| Formula | Space group | System | Functional | Result | measured |
|---|---|---|---|---|---|
| Al₂InN₅Sc₂ | C2/m | ε_biax = +1% in the (001) plane | PET-OMat-S (machine-learned potential) | volume 10.8 Å³ per atom | - |
| CuAu-type CuInS₂ | - | - | PET-OMat-S (machine-learned potential) | energy of formation -0.50 eV per atom | CuInS2 (I-42d): formation enthalpy -221.7 kJ/mol |
| Al₂InN₄Sc | P4̄m2 | - | PET-MAD-S 1.6 (machine-learned potential) | volume 12.6 Å³ per atom | - |
| In₃Ti | I4/mmm | - | PBEsol | lowest optical phonon at the zone centre (negative if imaginary) 82.74 cm⁻¹ | - |